Simulation summary

Calculations on C7H4I2O [P2_1, No. 4] with HSE06+D3 yield a calculated band gap of 3.0 eV.

Calculations on NiNa2Cl5 [I4mm, No. 107] with DFT-PBEsol (remark: doubtful: it relaxed to a cell whose proportions differ from the given one's by over 8%) yield a calculated band gap of 0.3 eV.

With DFT (r2SCAN), we obtain for HgNb4C2As [P-6m2, No. 187] a calculated band gap of 0.0 eV.

Calculations on MnNaPO5 [P-1, No. 2] (+4.5% shear strain between [001] and [010]) with hybrid DFT (HSE06) yield a calculated band gap of 2.3 eV.

With DFT (r2SCAN), we obtain for CoIr2W [I4/mmm, No. 139] a calculated band gap of 0.0 eV.

With DFT-PBEsol, we obtain for CdHg2Zn3Se6 [Pmm2] (remark: doubtful: the gap is so narrow that the bands may be crossed or inverted) a calculated band gap of 0.1 eV.

Calculations on bromoform (CHBr3) [P63] with HSE06+D3(BJ) yield a calculated band gap of 5.0 eV.

With hybrid DFT (HSE06), we obtain for LaCN2F [Cmcm, No. 63] a calculated band gap of 3.9 eV.

Calculations on ScGaCu2O4 [P-3m1, No. 164] with LDA+U yield a calculated band gap of 1.5 eV.

Calculations on CrRhNi2 [F222] with WC yield a calculated band gap of 0.0 eV.

Calculations on Rh2YMgSi2 [P-3m1, No. 164] with DFT (r2SCAN) yield a calculated band gap of 0.0 eV.

Calculations on SnMg6O8 [Fm-3m, No. 225] (-1.5% biaxial strain in the (001) plane) with hybrid DFT (HSE06) yield a calculated band gap of 5.6 eV.

Calculations on ordered NaPt2Se0.5S2.5 [Cm, No. 8] with GW (G0W0@HSE06) yield a calculated band gap of 2.1 eV.

With DD-RSH-CAM, we obtain for wurtz-stannite GaCd2AgS4 (-3% biaxial strain in the (001) plane) a calculated band gap of 2.5 eV. As measured, unstrained GaCd2AgS4 (Pmn21) has a band gap of 2.28 eV (single crystal, 297 K, optical absorption edge).

Calculations on Al2WTi2 [C2/m, No. 12] (at 5 GPa) with HSEsol yield a calculated band gap of 0.0 eV.

With hybrid DFT (HSE06), we obtain for NiPd5In4 [C2/m] a calculated band gap of 0.0 eV.

Calculations on GeSb2S2Te2 [Pmm2, No. 25] with TM yield a calculated band gap of 0.0 eV.

Calculations on Ga3NbHf4 [I4/mmm, No. 139] (on the lattice of Ti4NbGa3) with SG4 yield a calculated band gap of 0.0 eV.

Calculations on LaSH [P-6m2, No. 187] with DFT (r2SCAN) yield a calculated band gap of 2.5 eV.

Calculations on GaZnLa [Ima2, No. 46] with rMS-RPBEl yield a calculated band gap of 0.0 eV.

With hybrid DFT (HSE06), we obtain for Hg4Cd3SSe6 [Cm, No. 8] a calculated band gap of 0.5 eV.

Calculations on Hf2Ag2ZnF14 [C2/m] (at 7.5 GPa) with r2SCAN50 yield a calculated band gap of 3.0 eV.

Calculations on Sr2ScBiO6 [Fm-3m] with HSEsol yield a calculated band gap of 4.1 eV.

Calculations on C18H12As4 [P-1, No. 2] with HSE06+D3(BJ) (remark: doubtful: the cells may differ in a second way, such as a distortion that only some of them made, so their differences needn't come from the stated change) yield a calculated band gap of 1.8 eV.

With hybrid DFT (HSE06), we obtain for Bi2TeO6 [Aea2, No. 41] a calculated band gap of 2.8 eV.

Calculations on GaZr4Si [I422, No. 97] (at 1.5 GPa) with optPBE-vdW yield a calculated band gap of 0.0 eV.

Calculations on fluorite-type Sn2Pt [Fm-3m, No. 225] (+1.5% biaxial strain in the (111) plane, other dimensions held) with optB88-vdW yield a calculated band gap of 0.0 eV.

With r2SCAN+rVV10, we obtain for C12H4N2Se2 [P-1, No. 2] a calculated band gap of 0.4 eV.

Calculations on RuOsZr8 [P-1, No. 2] (-1.6% uniaxial strain along [001]) with HISS yield a calculated band gap of 0.0 eV.

With DFT (r2SCAN), we obtain for Ni4ZrHf2Si4 [Immm, No. 71] (+1% uniaxial strain along [001]) a calculated band gap of 0.0 eV.

With OFR2, we obtain for GaCdSbS [R3m, No. 160] (+3% biaxial strain in the (11-20) plane) a calculated band gap of 0.0 eV.

With hybrid DFT (HSE06), we obtain for Pb3SnS4 [P4/mmm] (P4/mmm order) a calculated band gap of 0.3 eV.